When Al3Co2FeNi2 [I4mm] (+0.8% [100] uniaxial strain) is calculated with DFT (PBEsol), the magnetic moment is 0.62 μB per atom.

We ran DFT (PBEsol) on cubic barium titanium oxide [Pm-3m] and found that its density is 6.176 g/cm³, its mean distance to the nearest neighbour is 2.151 Å, its lattice constant a is 3.973 Å and its mean distance from the Ba site to its 12 nearest neighbours is 2.809 Å. As measured, it has a density of 6.02 g/cm³ (cubic) and a = 4.012 Å (cubic perovskite, above 200 C).

When Hf2S3Se [Imm2] is calculated with DFT (PBE) (remark: doubtful: the gap is so narrow that the bands may be inverted), the electron effective mass is 0.23 electron masses.

When In3BSb2P2 [Cmm2] (at 3 GPa) is calculated with DFT (PBEsol), the lattice constant a is 7.992 Å, the lattice constant b is 8.307 Å, the lattice constant c is 5.813 Å, the density is 5.686 g/cm³, the mean distance to the nearest neighbour is 2.289 Å and the mean distance from the B site to its 4 nearest neighbours is 2.156 Å.

We ran rev-vdW-DF2 on Ga2Ge2Te5 [P-3m1] (+1.6% biaxial strain in (0001), no Poisson relaxation) and found that its theoretical band gap is 0.00 eV.

When GeSSe [P-3m1] (-0.75% biaxial strain in the (0001) plane) is calculated with PBE+D3(BJ), the density of states within about 0.2 eV of the Fermi level is 0.207 states/eV per atom, the energy relative to the unstrained cell is 1.385 meV/atom and the mean in-plane stress, positive in tension is -1.272 GPa.

We ran DFT (PBEsol) on CdF4Zn [Cmmm] (pressure: 12 GPa) and found that its volume is 12.2 Å³ per atom.

When Ni3In2S2 [R-3m] (+1.5% uniaxial strain along [0001]) is calculated with DFT (PBE), the lattice constant a is 5.413 Å, the lattice constant c is 13.85 Å, the density is 6.661 g/cm³, the mean distance to the nearest neighbour is 2.336 Å, the shortest distance from S to its first shell of neighbours is 2.172 Å and the longest distance from S to its first shell of neighbours is 2.172 Å. Experimentally, unstrained Ni3In2S2 (shandite, R-3m) has a = 5.37, c = 13.53 Å (300 K, hexagonal setting, X-ray diffraction).

We ran DFT (PBE) on a two-dimensional structure of S8Sn3Zr and found that its hole mass (harmonic mean over directions) is 0.380 m_e.

We ran DFT (PBE) on EuZn2As2 [P-3m1] and found that its magnetic moment is 1.40 μB per atom. Experiment gives it a saturation moment per atom of 1.4 μB (trigonal, single crystal, 2 K, VSM magnetization).

When SSe2TeZn4 [Cm] is calculated with TASK, the electron effective mass is 0.18 electron masses.

We ran rVV10 on BInNP [P-6m2] (remark: doubtful) and found that its hole mass (harmonic mean over directions) is 0.224 m_e.